Simulation summary

[optB88-vdW] (001)-oriented AuGa surface (Pnma), d_slab = 9.7 Å: WF = 4.34 eV
[PW91] MoTe2, substitutional Sb on the Te site (Sb_Te) in a sheet, 12.5% Sb doping (remark: doubtful): WF = 4.92 eV
[r2SCAN] Cr2In (I4/mmm), (110) surface, 10.6 Å film: WF = 4.66 eV
[PBEsol] CoNiSi2, (110) film, about 9 Å thick ({110} on the underlying tetragonal axes), with Au for the outermost Co: WF = 4.88 eV
[PBEsol] (010)-oriented Zr2NbMoC4 surface (C2/m), d_slab = 8.0 Å: WF = 3.63 eV
[rVV10] TaGe2 (P6222), (0001) surface, 6.7 Å film: WF = 4.44 eV
[r2SCAN] AuCuSn2, (010) surface slab, approximately 11 Å in thickness, {0001}-oriented with respect to the parent hexagonal axes: WF = 4.56 eV
[PBE+D3(BJ)] TiMoS4 (Pm), sheet, 2 layers: WF = 6.16 eV
[PBE] (11-20)-oriented HfZr2NbN4 surface (P-6m2), d_slab = 6.2 Å: WF = 3.23 eV
[r²SCAN+D3(BJ)] (110)-oriented rock-salt TaC surface, d_slab = 14.1 Å: WF = 3.99 eV [experimental value: TaC (Fm-3m): work function = 4.38 eV]
[r2SCAN] Ni3Sn2Sb2 (C2/m), (001) surface, 15.3 Å film: WF = 4.48 eV
[PBEsol] WTe2, substitutional Br on the Te site (Br_Te) (site 1 of 2) in a sheet, 4.17% Br doping: WF = 4.40 eV